Q: What does SevenNet-0 (machine-learned potential) give for HfZrCrN₃ [I4mm]?
A: The formation energy is -1.25 eV/atom.

Task: estimate the rev-vdW-DF2 result for Pb2SiC [Pmm2].
Answer: volume 23.5 Å³/atom

Q: What does DFT (r2SCAN) give for half-Heusler GdNiBi?
A: The volume is 22.8 Å³/atom.

Q: What does DFT (r2SCAN) give for WMoO₆ [Imma] (+3% biaxial strain in the (001) plane, other dimensions held)?
A: The mean distance to the nearest neighbour is 1.838 Å, the shortest distance from W to its first shell of neighbours is 1.743 Å and the longest distance from W to its first shell of neighbours is 1.944 Å.

Task: estimate the DFT-PBE result for MnSbSe₂I [C2/m] (spins alternating (001) planes).
Answer: calculated smallest direct gap 0.595 eV

Q: What does r2SCAN+rVV10 give for B1 PbSe?
A: The Poisson's ratio (Hill average) is 0.266, the longitudinal speed of sound in a polycrystal is 3.446 km/s, the transverse speed of sound in a polycrystal is 1.947 km/s and the elastic Debye temperature is 210.2 K.
Experiment gives PbSe (Fm-3m) a Poisson's ratio of 0.291 (isotropic average of measured elastic constants), a longitudinal speed of sound of 3220 m/s (NaCl type), a transverse speed of sound of 1760 m/s (NaCl type) and a Debye temperature of 138 K (cubic, single crystal).

Q: What does DFT (r2SCAN) give for PtCu₆ [R3̄m]?
A: The formation energy is -0.03 eV/atom.

Task: estimate the DFT-PBEsol result for La₂TaSbO₈ [Cm] (-1% biaxial strain in the (010) plane).
Answer: volume 13.3 Å³/atom